DFT results

compound, space group, case, theory, remark, result, expt.
ordered Zr0.5Ti0.5O2, Pmn2_1, (010)-plane biaxial strain: +0.8%, PET-OMat-S+D3(BJ) (machine-learned potential), -, volume 19.2 Å³ per atom, -
lithium aluminum disulfide, Pmmm, -, GGA-PBEsol, -, calculated band gap 0.54 eV, -
chalcopyrite zinc tin phosphide, -, [001] axis strained uniaxially by -3%, PBE+D3(BJ), -, "energy relative to the unstrained cell 3.839 meV/atom; uniaxial stress, positive in tension -1.976 GPa", -
ordered In0.5Ga0.5S, P-6m2, "biaxially strained by +4.5% in the (0001) plane, cell otherwise fixed", r2SCAN+rVV10, -, "energy relative to the unstrained cell 34.35 meV/atom; mean in-plane stress, positive in tension 4.779 GPa", -
CSi5, P-6m2, +1% biaxial strain in the (0001) plane, GGA-PBEsol, -, volume 16.8 Å³ per atom, -
lithium indium oxide, P-6m2, -, GGA-PBE, -, energy of formation -1.67 eV per atom, -
Sn2Ge2SSe3, Pm, (001)-plane biaxial strain: -1%, vdW-DF-cx, -, calculated smallest direct gap 0.868 eV, -
Al4Sb3As, P-43m, -, LAK, -, hole mass (harmonic mean over directions) 0.212 m_e, -
TeSe, P3221, +0.8% biaxial strain in the (0001) plane, PBE+D3(BJ), -, strain normal to the (0001) plane -0.536 %, -
rutile HfO2, P42/mnm, -, PW91, -, calculated band gap 3.79 eV, "HfO2 (phase not stated): band gap = 5.6 eV (approximate, gate dielectric)"
AgBiSeTe, R3m, (11-20)-plane biaxial strain: +1.2%, GGA-PBEsol, -, "hole mass (harmonic mean over directions) 0.258 m_e; energy relative to the unstrained cell 0.617 meV/atom; mean in-plane stress, positive in tension 0.333 GPa", -
MnP-type MnAs, Pnma, -, GGA-PBE, not the ground state, net moment 0.00 μB per atom, MnAs (phase not stated): saturation moment per atom = 1.7 μB (extrapolated to 50 at.% As and 0 K)
cubic sodium magnesium fluoride, -, -, PET-MAD-S 1.6 (machine-learned potential), -, energy of formation -3.49 eV per atom, NaMgF3 (Pnma): formation enthalpy = -1716 kJ/mol (298 K)
LiCuV2O6, C2/c, -, r²SCAN, -, net moment 0.00 μB per atom, -
Hf2Zr3CN4, R-3m, -, TPSS, -, calculated band gap 0.00 eV, -
B3 beryllium selenide, -, [110] axis strained uniaxially by -1%, GGA-PBEsol, -, density 4.343 g/cm³; mean distance to the nearest neighbour 2.215 Å; shortest distance from Be to its first shell of neighbours 2.215 Å; longest distance from Be to its first shell of neighbours 2.223 Å; mean transverse strain 0.211 %, "unstrained BeSe (sphalerite, F-43m): density = 4.315 g/cm³"